Simulation summary

Al1 B1 O4 Zn1 [Pnma, orthorhombic] by PBEsol => shear modulus 88 GPa, modulus of elasticity 229 GPa
Cd2 Cu2 Hg2 In2 S9 Sn1 [P1, triclinic] by r2SCAN+rVV10 => shear modulus 18 GPa, modulus of elasticity 49 GPa
skutterudite LaFe3CoSb12 [R-3, rhombohedral] by r2SCAN => shear modulus 71 GPa, modulus of elasticity 170 GPa
Si1 Zr2 [I4/mcm, tetragonal] by r2SCAN => shear modulus 95 GPa, modulus of elasticity 230 GPa
Co1 Mn3 Pd2 [P-3m1, trigonal] by r2SCAN => shear modulus 72 GPa, modulus of elasticity 187 GPa
BPH4 [Pmmn] by r2SCAN+rVV10 => shear modulus 12 GPa, modulus of elasticity 30 GPa
O8 Sb1 Sn3 [Immm, orthorhombic] by r2SCAN => shear modulus 88 GPa, modulus of elasticity 229 GPa
Er11 Ga2 Si10 [Immm, orthorhombic] by r2SCAN+rVV10 => shear modulus 72 GPa, modulus of elasticity 174 GPa
Co1 Cu1 [P-3m1, trigonal] by r2SCAN => shear modulus 75 GPa, modulus of elasticity 199 GPa
B2 RhAl [Pm-3m] by PBEsol => shear modulus 112 GPa, modulus of elasticity 285 GPa
Fe1 Mn7 N1 O18 [P1, triclinic] by r2SCAN+U => shear modulus 54 GPa, modulus of elasticity 144 GPa
Al8 Bi3 La5 O24 [R3, rhombohedral] by r2SCAN => shear modulus 114 GPa, modulus of elasticity 282 GPa
Sn1 Te1 [P213, cubic] by r2SCAN => shear modulus 10 GPa, modulus of elasticity 25 GPa; vs experiment: Sn1 Te1 (Fm-3m): shear modulus = 20.8 GPa (isotropic average of measured elastic constants), Young's modulus = 51.2 GPa (ultrasonic pulse echo)
Al4 Ta11 [P42/mnm, tetragonal] by r2SCAN => shear modulus 78 GPa, modulus of elasticity 204 GPa
Cd1 Ge1 Hg1 S4 [I-4, tetragonal] by r2SCAN+rVV10 => shear modulus 19 GPa, modulus of elasticity 50 GPa
GaAlN2 [R3m] by r2SCAN => shear modulus 121 GPa, modulus of elasticity 303 GPa
C1 Hf1 N1 Ta1 [R-3m, rhombohedral] by r2SCAN => shear modulus 187 GPa, modulus of elasticity 465 GPa
Ga1 Mn2 Ta1 [Fm-3m, cubic] by r2SCAN => shear modulus 60 GPa, modulus of elasticity 154 GPa
Ca1 Cd1 Sb2 Yb1 [Cmc21, orthorhombic] by r2SCAN+rVV10 => shear modulus 24 GPa, modulus of elasticity 59 GPa
Cs2 F6 Hg1 Pd1 [Fm-3m, cubic] by r2SCAN => shear modulus 23 GPa, modulus of elasticity 61 GPa
Ge1 K1 Nb1 O6 Sr1 [F-43m, cubic] by r2SCAN => shear modulus 124 GPa, modulus of elasticity 306 GPa
Bi1 Se2 Ti1 [R-3m, rhombohedral] by r2SCAN+rVV10 => shear modulus 20 GPa, modulus of elasticity 54 GPa
K2NaGaSb2 [Ibam] by r2SCAN+rVV10 => shear modulus 12 GPa, modulus of elasticity 31 GPa
Be7 Mg1 Te8 [F-43m, cubic] by r2SCAN+rVV10 => shear modulus 34 GPa, modulus of elasticity 85 GPa
layered LiCoO2 [R-3m, rhombohedral] by r2SCAN+U+rVV10 => shear modulus 109 GPa, modulus of elasticity 269 GPa; vs experiment: shear modulus = 80 GPa (pulse-echo ultrasound), Young's modulus = 198 GPa (pulse-echo ultrasound)
Os3 Sb2 Zr2 [R3m, rhombohedral] by r2SCAN => shear modulus 92 GPa, modulus of elasticity 238 GPa
Bi1 In2 Te1 [R-3m, rhombohedral] by r2SCAN => shear modulus 19 GPa, modulus of elasticity 51 GPa
Ba2 Cu1 O3 [P42/mmc, tetragonal] by r2SCAN+U => shear modulus 43 GPa, modulus of elasticity 111 GPa
Ca1 Cu2 O3 [Pmmn, orthorhombic] by r2SCAN+U+rVV10 => shear modulus 34 GPa, modulus of elasticity 85 GPa
LiAlSiS4 [I-4] by r2SCAN => shear modulus 22 GPa, modulus of elasticity 56 GPa
Cu1 Li5 O8 P2 [Pm, monoclinic] by r2SCAN+U => shear modulus 43 GPa, modulus of elasticity 111 GPa
Al6 Co1 Rh1 [P-6m2, hexagonal] by r2SCAN => shear modulus 73 GPa, modulus of elasticity 188 GPa